Formula, Space group, System, Functional, Remark, Result, lab value
tetragonal ordered RhZn0.5Mg0.5, "P4/mmm, no. 123", -, SCAN, -, D(E) averaged from about 0.2 eV below to about 0.2 eV above E_F 0.630 states/eV per atom; average v_F 5.196 10⁵ m/s, -
Na2SiTeO6, R3, -, DFT-HSE06, doubtful, hole effective mass (harmonic mean over directions) 5.672 m_e, -
orthorhombic ordered Ba2Zn0.5Cd0.5, "Cmmm, no. 65", -3% isotropic strain within the (001) plane, DFT-HSE06, -, lowest optical-branch frequency at the BZ center (negative for an imaginary mode) 29.73 1/cm, -
orthorhombic YGaAl2N4, "Pmm2, no. 25", +3.6% axial strain in the [010] direction, DFT-r2SCAN, -, strain energy per atom 5.907 meV per atom; uniaxial stress σ (positive in tension) 4.006 GPa, -
rhombohedral Zn2HfSnO6, "R3, no. 146", -, DFT-HSE06, -, lowest optical-branch frequency at the BZ center (negative for an imaginary mode) 113.5 1/cm, -
Mn3FeB4, Pm, -, DFT-HSE06, doubtful, V/N 9 Å^3/atom, -
trigonal ordered In0.5Ga0.5P0.25As0.75, "P3m1, no. 156", +3.6% axial strain along [0001] at fixed cross-section, DFT-PBEsol, -, lowest optical-branch frequency at the BZ center (negative for an imaginary mode) 39.17 1/cm, -
tetragonal Rh8CuAu, "P4/m, no. 83", -, DFT-r2SCAN, -, heat of formation 0.1 eV/atom, -
tetragonal W2B, "I4/mcm, no. 140", +3% axial strain in the [100] direction, DFT-HSE06, without LO-TO splitting, highest phonon wavenumber at q = 0 (without LO–TO splitting) 595 1/cm, -
alpha-Zn2V2O7, -, "ε_biax = +3% in the (001) plane, all other strains zero", DFT-r2SCAN, -, low-frequency dielectric constant 10, "unstrained Zn2V2O7 (C2/c): static permittivity 9.67 (polycrystal, microwave dielectric measurement)"
MnFeCoNi, I-4m2, -, DFT-PBEsol, doubtful, magnetic moment per atom 0.2 μ_B/atom, "MnFeCoNi (fcc, Fm-3m): saturation moment per atom 0.19 μB (as-cast, not at 0 K)"
rhombohedral V2GeO, "R3m, no. 160", -, r2SCAN-L, -, V/N 11 Å^3/atom, -
YTeF, R-3m, -, DFT-PBEsol, -, V/N 24 Å^3/atom, -
tetragonal Sc2HfN3, "I4/mmm, no. 139", -, DFT-PBEsol, -, bulk modulus 239 GPa, -
monoclinic ordered Ba2ZnSb1.5P0.5, "Cm, no. 8", -, DFT (LDA), doubtful: it includes the strain energy of another functional's geometry, heat of formation -0.9 eV/atom, -
Ni3Si, Pm-3m, -, DFT-HSE06, without LO-TO splitting, highest phonon wavenumber at q = 0 (without LO–TO splitting) 333 1/cm, -